Computed values

* YZnAsO (P4/nmm): hybrid DFT (HSE06) theoretical VBM–CBM gap 1.81 eV [expt.: band gap 1.9 eV (optical)]
* GdTlK2I6 (C2): a switching path (energies and Berry phases in r²SCAN+rVV10) intrinsic ferroelectric switching field Esw 239.9 MV/cm
* OsBa3N3 (P63/m): DFT (r2SCAN) shear modulus μ 29 GPa, Young's modulus 74 GPa
* Cu8GeS6 (Pmn21): HSEsol magnetic moment 0.00 μB per atom
* HgCu2SiTe2Se2 (C2): r²SCAN+rVV10 enthalpy of formation -0.22 eV atom⁻¹
* RhAs2O6 (P42/mnm): r²SCAN+DMFT at 600 K (remark: with mostly assumed scattering) κe(600 K) from paramagnetic DMFT 14.8 W/(m·K)
* Cu2ZnSiTeS3 (Cm): DFT (r2SCAN) (remark: without LO-TO splitting) highest-frequency Γ mode without LO–TO splitting 482 cm-1
* Y4ZnSe3 (I4/mmm), (100) surface: DFT (r2SCAN) WF 3.14 eV